We ran LDA on 3R-InCuO2 (remark: doubtful) and found that its hole mass (harmonic mean over directions) is 3.081 m_e.
When B6O (R-3m) is calculated with PBE+D3 (remark: doubtful), the hole mass (harmonic mean over directions) is 0.560 m_e.
When InGaAl2P4 (P-42m) is calculated with LDA, the hole mass (harmonic mean over directions) is 0.275 m_e.
We ran r2SCAN on wurtzite ZnS (P63mc) ((11-20) plane strained biaxially by -3%) and found that its hole mass (harmonic mean over directions) is 0.458 m_e. Experiment gives unstrained ZnS (P63mc) a hole mass of 1.4 m_e (along c, top).
We ran PBE on zincblende SiC ((110) plane strained biaxially by +1.5%) and found that its hole mass (harmonic mean over directions) is 0.501 m_e. Experiment gives unstrained SiC (3C, F-43m) a hole mass of 0.45 m_e.
We ran PBE on wurtzite AlN ((0001) plane strained biaxially by -2%) and found that its hole mass (harmonic mean over directions) is 0.862 m_e, its energy relative to the unstrained cell is 12.67 meV/atom and its mean in-plane stress, positive in tension is -9.748 GPa.
We ran LDA on CaBe2P2 (P-3m1) and found that its hole mass (harmonic mean over directions) is 0.254 m_e.
When zincblende GaP (F-43m) is calculated with PBEsol, the hole mass (harmonic mean over directions) is 0.206 m_e, the shear modulus (Hill average) is 53.03 GPa, the Young's modulus (Hill average) is 131.7 GPa, the elastic constant C11 is 134.5 GPa and the elastic constant C12 is 60.27 GPa. In the lab, it shows a hole mass of 0.6 m_e (cubic), a shear modulus of 56.5 GPa, a Young's modulus of 142 GPa, a C11 of 141.2 GPa (single crystal, 300 K) and a C12 of 62.03 GPa (zinc blende, 300 K).
We ran GLLB-SC on Al2ScN3 (P3m1) (+3% strain along [0001], no Poisson relaxation) (remark: doubtful) and found that its hole mass (harmonic mean over directions) is 1.248 m_e.
When GaYN2 (P3m1) is calculated with LDA (remark: doubtful), the hole mass (harmonic mean over directions) is 6.706 m_e.
When TiSi2C3 (I-4m2) is calculated with PBE, the hole mass (harmonic mean over directions) is 0.726 m_e.
We ran PBEsol on zincblende BP ((001) plane strained biaxially by -1.2%) and found that its hole mass (harmonic mean over directions) is 0.276 m_e, its energy relative to the unstrained cell is 4.540 meV/atom and its mean in-plane stress, positive in tension is -4.879 GPa.
We ran r2SCAN on cubic perovskite HgCsF3 (Pm-3m) (P = 5 GPa) (remark: doubtful) and found that its hole mass (harmonic mean over directions) is 0.819 m_e.
When ZnBeS2 (P3m1) is calculated with PBEsol, the hole mass (harmonic mean over directions) is 0.547 m_e, the shear modulus (Hill average) is 44.38 GPa, the Young's modulus (Hill average) is 113.5 GPa, the elastic constant C11 is 142.0 GPa and the elastic constant C12 is 56.79 GPa.
We ran r2SCAN on B1 ZnO (P = 3 GPa) and found that its hole mass (harmonic mean over directions) is 0.777 m_e. As measured, ZnO (P63mc) at ambient pressure has a hole mass of 0.59 m_e (overall value).
When cubic BaF2 is calculated with PBE (remark: doubtful), the hole mass (harmonic mean over directions) is 3.965 m_e.